First-principles data

PBEsol predicts that ordered Ga0.75Al0.25As (Cm, monoclinic) has a V/N of 22.7 Å^3/atom.
PBEsol predicts that ordered Ge1.5Si1.5N4 (C2, monoclinic) (+3% equibiaxial strain in (001), other strain components zero) (remark: doubtful) has a hole conductivity effective mass (directional harmonic mean) of 1.440 m0.
PBE gives Cs2LaTa2O8 (P4/mmm, tetragonal) (uniaxially strained by +0.8% along [100]) an E(ε) − E(0) of 0.562 meV per atom and a uniaxial stress (tension positive) of 1.371 GPa.
PBE predicts that ZrTiC (R3m, rhombohedral) has a unit-cell parameter a of 3.219 angstrom, a c-axis length of 15.25 angstrom, a calculated density of 5.498 g/cm3 and a ⟨dNN⟩ of 2.186 angstrom.
LDA predicts that Hf3ZrO8 (Pmm2) (at 6 GPa) has a computed electronic band gap of 4.25 eV.
LAK gives fcc elemental rhodium a K0 of 234 GPa. Experiment gives Rh (Fm-3m) a bulk modulus of 266.5 GPa (300 K).
PBEsol gives B3PAsSb (P3m1, trigonal) a V/N of 14.3 Å^3/atom.
PBE predicts that ordered Ta0.5Nb0.5N (Imm2, orthorhombic) has a hole conductivity effective mass (directional harmonic mean) of 0.176 m0, an arithmetic mean of the Voigt and Reuss shear moduli of 243.2 GPa, a Young's modulus (Voigt–Reuss–Hill average) of 584.0 GPa, a Hill-averaged Poisson ratio of 0.201 and a polycrystalline longitudinal sound velocity of 7.528 km/s.
PBEsol gives GST225 (Cm, monoclinic) a V/N of 29.9 Å^3/atom.
PBEsol predicts that Sb4Te2Se (R-3m, rhombohedral) has a V/N of 29.7 Å^3/atom.
PBEsol gives Ba2TiSnO6 (P4/mmm, tetragonal) (at p = 16 GPa) (remark: doubtful) a hole conductivity effective mass (directional harmonic mean) of 1.043 m0.
PBEsol predicts that Hf3W3Al2C4 (P3m1, trigonal) has a unit-cell parameter a of 3.123 angstrom, a c-axis length of 19.07 angstrom, a calculated density of 12.26 g/cm3 and a ⟨dNN⟩ of 2.290 angstrom.
WC predicts that HfOs (Pm-3m, cubic) (remark: doubtful) has a mean carrier speed at the Fermi energy of 6.821 10⁵ m/s.
PBE predicts that Tl3ClBr2 (P-6m2, hexagonal) (biaxial ε∥ = +1.2%, (0001) plane) has a V/N of 37.8 Å^3/atom.
PBE predicts that scandium orthoniobate (Cmmm, orthorhombic) (uniaxially strained by +1.5% along [100]) has an E(ε) − E(0) of 3.362 meV per atom and a uniaxial stress (tension positive) of 5.984 GPa.
r2SCAN predicts that ZrReS3Te (P3m1) (+2.4% biaxial strain in the (0001) plane) has a density of states within about 0.2 eV of the Fermi energy of 0.624 states/eV per atom.
LDA predicts that zirconium monosilicide (Cmcm, orthorhombic) has a density of states within about 0.4 eV of the Fermi energy of 0.459 states/eV per atom.
PBEsol gives c-zirconium(IV) oxide (at p = 2 GPa) a V/N of 10.8 Å^3/atom. Experimentally, ZrO2 (Fm-3m) at ambient pressure has a volume of 10.99 Å³/atom (diffraction).
r2SCAN predicts that Ti2Sn3O10 (P4_2/mnm, tetragonal) has a hole conductivity effective mass (directional harmonic mean) of 1.574 m0 and a configurational energy (Cmm2 ordering taken as zero) of -5.140 meV per atom.
PBEsol gives CuGaAsCl (Cc, monoclinic) (uniaxial ε_[010] = +1.5%, ε⊥ = 0) a computed minimum vertical band gap of 0.384 eV.
PBEsol predicts that tetragonal tungstia (P4/nmm, tetragonal) (biaxial ε∥ = -1%, (100) plane) has an E(ε) − E(0) of 2.597 meV per atom and an average in-plane stress (tensile positive) of -2.773 GPa.
PBEsol predicts that Cs2PdI6 (I4/mmm, tetragonal) (biaxial ε∥ = -1%, (001) plane) has a unit-cell parameter a of 8.777 angstrom, a c-axis length of 8.991 angstrom, a calculated density of 5.436 g/cm3, a ⟨dNN⟩ of 2.965 angstrom, a minimum first-shell coordination distance d_min of I of 2.626 angstrom and a maximum first-shell I–neighbour separation r_max of 3.037 angstrom. When unstrained Cs2PdI6 (I4/mmm) is measured, a = 8.987, c = 9.24 Å (single crystal, single-crystal X-ray diffraction).
MACE-MPA-0 (machine-learned potential) gives CdPtSe2 (P-3m1, trigonal) (remark: doubtful: it relaxed to a cell whose proportions differ from the given one's by over 8%) a V/N of 26.3 Å^3/atom.
PBE gives CaCd2As2 (P-3m1, trigonal) a V/N of 24.9 Å^3/atom. In experiments on it, the volume is 23.99 Å³/atom (diffraction).